LDA gives Cs2Ag2HfS4 [#21] (remark: doubtful: it includes the strain energy of another functional's geometry) a formation energy of -1.12 eV/atom.
r2SCAN predicts that Ba2LaTaO6 [Fm-3m] has a density of 6.973 g/cm³, a mean distance to the nearest neighbour of 2.245 Å, a lattice constant a of 8.697 Å and a mean distance from the La site to its 6 nearest neighbours of 2.357 Å.
r²SCAN+rVV10 gives La2O [#186] a volume of 25.5 Å³/atom.
PBEsol predicts that GaScIn2N4 [#8] has a volume of 11.5 Å³/atom.
r2SCAN gives Cd3HgTe4 [R3m] (at 2 GPa) (remark: without LO-TO splitting) a highest zone-center phonon of 164 cm-1.
MS-PBEl gives ZrCu2Ga [#225] a volume of 14.8 Å³/atom.
MS-PBEl predicts that La2PdCuGe2 [#187] (+0.8% uniaxial deformation along [1-100]) has a density of states within about 0.2 eV of the Fermi level of 0.554 states/eV per atom.
In experiments on unstrained Sr2CuO3 (Immm), the volume is 14.54 Å³/atom (diffraction). r2SCAN gives Sr2CuO3 (distrontium copper trioxide) [#71] ((001) in-plane biaxial strain of +1.2%) a volume of 14.7 Å³/atom.
OFR2 predicts that PdNiSi4 [#166] has a density of states within about 0.2 eV of the Fermi level of 0.332 states/eV per atom.
optB88-vdW predicts that Ir6Zn3AlGa2 [#71] (remark: doubtful: it includes the strain energy of another functional's geometry) has an energy of mixing from Ir2ZnGa and Ir2ZnAl in the Fm-3m structure of -1.532 meV/atom.
r2SCAN gives In2SnPb [I-4m2] (-1% uniaxial strain along [010]) a lattice constant a of 5.003 Å, a lattice constant c of 8.952 Å, a density of 8.235 g/cm³, a mean distance to the nearest neighbour of 3.357 Å, a shortest distance from In to its first shell of neighbours of 3.357 Å and a longest distance from In to its first shell of neighbours of 3.566 Å.
LDA gives rutile GeO2 [P42/mnm] (+1.5% shear strain between [001] and [100]) an energy relative to the unstrained cell of 1.007 meV/atom and a shear stress of 2.324 GPa.
HSE06 gives Cu2GaGe3 [#115] a calculated band gap of 0.00 eV.
PBEsol predicts that Hg4MgSeTe4 [#160] has a formation energy of -0.28 eV/atom.
r2SCAN gives FePd5 [#189] a lattice constant c of 4.468 Å and a density of 11.15 g/cm³.
PET-OMat-S (machine-learned potential) predicts that Cd2Zn3S2Se3 [#160] (remark: without LO-TO splitting) has a highest zone-center phonon of 306 cm-1.